Formula & Space group & System & Method & Remark & Mean atomic volume [Å³/atom] & experimental value \\
\hline
SrCaAu2Zn2 & C2/m & - & PBEsol & - & 22.6 & - \\
ThO2 & Fm-3m & at 12 GPa & PET-MAD-S 1.6 (machine-learned potential) & - & 13.8 & ThO2 (Fm-3m) at ambient pressure: volume 14.57 Å³/atom (diffraction) \\
YGaSe3 & P3m1 & - & r2SCAN+D3(BJ) & - & 26.5 & - \\
VW2MoSi8 & P4/mmm & - & LAK & - & 13.4 & - \\
t-LaNbO4 & - & +0.8% (001) biaxial strain & HISS & - & 14.1 & unstrained LaNbO4 (C2/c): volume 13.85 Å³/atom (diffraction) \\
corundum V2O3 & R-3c & -2% (10-10) biaxial strain & HSE06 & doubtful & 9.9 & unstrained V2O3 (R-3c): volume 9.86 Å³/atom (diffraction) \\
KNa2BiBr6 & R3 & +0.8% (0001) biaxial strain & PBEsol & - & 33.6 & - \\
pyrite-type PbO2 & Pa-3 & - & r2SCAN & - & 12.9 & PbO2 (P42/mnm): volume 13.87 Å³/atom (diffraction) \\
Fe2CoPtNi2 & P4mm & -0.8% (110) biaxial strain & HSE06 & doubtful: it relaxed to a cell whose proportions differ from the given one's by over 8% & 12.6 & - \\
GaSCl & P21/m & - & r2SCAN+D3(BJ) & - & 24.1 & - \\
Ba2STe & P4/mmm & - & PBEsol & - & 37.3 & - \\
Li3NbS4 & P-43m & - & PBEsol & - & 27.2 & - \\
Cs2SnZn2Te4 & C2/m & - & r2SCAN & - & 36.4 & - \\
BeZn2O3 & Imm2 & - & PET-MAD-S 1.6 (machine-learned potential) & - & 9.9 & - \\
ordered Mg0.5Zn0.5Rh & Fm-3m & - & vdW-DF-C09 & - & 13.9 & - \\
molybdite (MoO3) & - & - & SOGGA11 & doubtful & 13.7 & volume 12.68 Å³/atom (diffraction) \\
CrRh2Sn & I4/mmm & uniaxial strain ∥ [110]: -1% & PBEsol & - & 14.6 & - \\
Ga3N2As & P3m1 & +1% biaxial strain in the (10-10) plane & r2SCAN+rVV10+SOC & - & 14.7 & - \\
orthorhombic perovskite YInO3 & - & -0.8% (010) biaxial strain & r2SCAN+D3(BJ) & - & 12.7 & unstrained YInO3 (P63cm): volume 13.86 Å³/atom (diffraction) \\
HfTiNb8 & Cmmm & - & LDA & - & 17.3 & - \\
VRu & Cmmm & - & SevenNet-l3i5 (machine-learned potential) & doubtful & 13.7 & VRu (Pm-3m): volume 13.37 Å³/atom (diffraction) \\
Bi12SnO20 & I23 & uniaxial strain ∥ [111]: -1.2% & PBEsol & - & 16.0 & - \\
RuAuZn2 & Fm-3m & - & r2SCAN & - & 14.2 & - \\
WPtCu & P-6m2 & - & r2SCAN & - & 14.1 & - \\